DFT results

formula & space group & theory & remark & top optical phonon [cm-1] & experimental value \\
\hline
NdTiO3 & Pnma & r2SCAN+U & without LO-TO splitting & 649 & - \\
Sr6Bi2O11 & No. 1 & r2SCAN & without LO-TO splitting & 636 & - \\
ZnInAlTe4 & No. 82 & r2SCAN+rVV10 & without LO-TO splitting & 316 & - \\
NiU3O10 & No. 2 & r2SCAN+U & without LO-TO splitting & 835 & - \\
MgMnV(PO4)2F2 & No. 2 & r2SCAN+U & without LO-TO splitting & 1077 & - \\
BiAsO4 & P21/c & r2SCAN & without LO-TO splitting & 845 & - \\
Ba3Ti2S7 & No. 139 & r2SCAN & has imaginary modes; without LO-TO splitting & 330 & - \\
half-Heusler MgPdSb & - & r2SCAN & without LO-TO splitting & 220 & - \\
Bi2MgTiO6 & No. 1 & r2SCAN & without LO-TO splitting & 766 & - \\
SrHfO3 & No. 74 & r2SCAN & has imaginary modes; without LO-TO splitting & 822 & - \\
Pb2MoO5 & C2/m & r2SCAN & without LO-TO splitting & 912 & - \\
CaAl2SiO6 & No. 5 & r2SCAN & without LO-TO splitting & 1008 & - \\
CoTi2Se4 & No. 12 & r2SCAN & has imaginary modes; without LO-TO splitting & 309 & - \\
Na2ReO3 & No. 193 & r2SCAN & without LO-TO splitting & 862 & - \\
Pb2TmSbO6 & R-3 & r2SCAN & without LO-TO splitting & 751 & - \\
BiCoSbO6 & No. 102 & r2SCAN+U & without LO-TO splitting & 728 & - \\
Ni(BrO4)2·6H2O & No. 147 & r2SCAN+rVV10 & without LO-TO splitting & 3661 & - \\
Cu2HgIn2S5 & Cm & r2SCAN & without LO-TO splitting & 337 & - \\
Co2VO3(PO4) & No. 8 & r2SCAN+U & without LO-TO splitting & 1051 & - \\
Ag(XeF2)2(PF6) & No. 140 & r2SCAN+rVV10 & without LO-TO splitting & 822 & - \\
Co21Ge2B6 & No. 225 & r2SCAN & without LO-TO splitting & 581 & - \\
3R-WS2 & No. 160 & r2SCAN+rVV10 & without LO-TO splitting & 438 & WS2 (P63/mmc): highest zone-centre phonon 438.3 cm⁻¹ (powder, 300 K, infrared reflectance) \\
Pt2Si3 & No. 194 & r2SCAN & has imaginary modes; without LO-TO splitting & 345 & - \\
Cs2LiTlCl6 & No. 225 & r2SCAN+rVV10 & without LO-TO splitting & 274 & - \\
Ba2Mn2Sb2O & No. 194 & r2SCAN+rVV10 & without LO-TO splitting & 598 & - \\
TaNbV2O6 & R3 & r2SCAN+U & without LO-TO splitting & 657 & - \\
PtP2O6F2 & P-3 & r2SCAN+rVV10 & without LO-TO splitting & 1127 & - \\
TiP2S6 & No. 43 & r2SCAN+rVV10 & without LO-TO splitting & 624 & - \\
Cs3Rh2F9 & P63/mmc & r2SCAN & without LO-TO splitting & 596 & - \\
monoclinic HfMo2O8 & No. 15 & r2SCAN & without LO-TO splitting & 1026 & - \\
HgGeS & No. 59 & r2SCAN+rVV10 & has imaginary modes; without LO-TO splitting & 305 & - \\
HfVP & No. 62 & r2SCAN & without LO-TO splitting & 408 & - \\